Computed values

Compound	Space group	Case	Functional	Atomic volume [Å3/atom]	lab value
LaPdCuZn	R3m	-	HISS+SOC	20	-
Cd5SeTe4	I-4	-	bond-order (force field)	33	-
KBr3	R-3m	-	MS2	47	-
Sn₃Si₅C₆Ge₂	No. 156	-0.8% biaxial strain in the (0001) plane	rev-vdW-DF2	15	-
Y4Au4SiGe3	Cm	-	MACE-MPA-0 (machine-learned potential)	21	-
CsTlTcFCl₅	No. 99	-	PBEsol	26	-
RhGa	No. 198	+1% biaxial strain in the (001) plane	optPBE-vdW	15	unstrained RhGa (Pm-3m): volume = 13.55 Å³/atom (diffraction)
ZrTiMoPd	P4mm	-	PBEsol	17	-
TiAgAl₃	No. 156	at 20 GPa	OFR2	15	-
FePd₂	No. 62	-	PET-OMat-S (machine-learned potential)	15	-
Y₆TaO₁₂	No. 148	-	MACE-MPA-0 (machine-learned potential)	14	-
Ti₂PtAl₃	No. 194	+3% biaxial strain in the (0001) plane	PBEsol	16	-
W₃Mo₃Pt₂	No. 115	-1.2% biaxial strain in the (001) plane	r2SCAN	15	-
Fe₃B (triiron boride)	No. 62	+0.5% uniaxial strain along [001]	PBEsol	9	-
ScNi₄Zn	No. 216	-0.75% biaxial strain in the (001) plane	HSE06	12	-
KCdCO₃Cl	No. 187	-	SCAN	16	-
PtLi7	Fm-3m	+1% biaxial strain in the (001) plane	PBEsol	15	-
Hf₃B₂N	No. 164	-	PET-OMat-S (machine-learned potential)	13	-
BaAu2Bi4	Cmmm	-	rev-vdW-DF2	30	-
Sc2NiSi4	Ibam	-	r2SCAN	17	-
Zr3PdNiCuAl3	P-6	-	PBEsol	16	-
RhCo₄Ni	No. 156	-	MACE-MPA-0 (machine-learned potential)	12	-
FePtPdNi5	P4/mmm	-	LDA	11	-
Pt₄PdNi₅	No. 123	-	PET-OMat-S (machine-learned potential)	13	-